Calculated properties

Within r2SCAN+rVV10, BiSeS5 (P1) is found to have a bulk modulus of 10 GPa.
Within DFT-r2SCAN, ScMg3Au2 (Pmc21) is found to have a bulk modulus of 72 GPa.
Within DFT-r2SCAN, orthorhombic IrV is found to have a bulk modulus of 280 GPa.
Within r2SCAN+rVV10, Cu8Mg16PdIn7Se32 (P1) is found to have a bulk modulus of 55 GPa.
Ca<sub>3</sub>Ni<sub>3</sub>Zn (Cmcm) was studied in r2SCAN+rVV10, where its bulk modulus equals 62 GPa.
B<sub>3</sub>Cr<sub>5</sub> (I4/mcm) was studied in DFT-r2SCAN, where its bulk modulus equals 311 GPa.
Co<sub>3</sub>FeLa<sub>4</sub>O<sub>12</sub> (P-1) was studied in r2SCAN+U, where its bulk modulus equals 165 GPa.
Experiment gives NaO6Si2Ti (C2/c) a bulk modulus of 115.9 GPa (single crystal, high-pressure single-crystal X-ray diffraction). Within DFT-r2SCAN, NaO<sub>6</sub>Si<sub>2</sub>Ti pyroxene (C2/c) is found to have a bulk modulus of 113 GPa.
InPd<sub>5</sub>Se (P4/mmm) was studied in DFT-r2SCAN, where its bulk modulus equals 145 GPa.
B<sub>16</sub>Ca<sub>7</sub>MnO<sub>48</sub>Zr<sub>8</sub> (R-3) was studied in DFT-r2SCAN, where its bulk modulus equals 125 GPa.
Within DFT-r2SCAN, Ba<sub>5</sub>O<sub>2</sub>Sb<sub>2</sub> (Cc) is found to have a bulk modulus of 35 GPa.
Ga<sub>4</sub>LaPt<sub>6</sub> (P-6m2) was studied in DFT-r2SCAN, where its bulk modulus equals 175 GPa.